First-principles data

[PBE0] Bi1 K1 Se2 [R-3m], structure from r2SCAN with the rVV10 vdW correction: calculated direct gap E_g^dir = 2.71 eV; vs lab value: Bi1 K1 Se2 (alloy, Fm-3m): band gap = 0.84 eV (diffuse reflectance)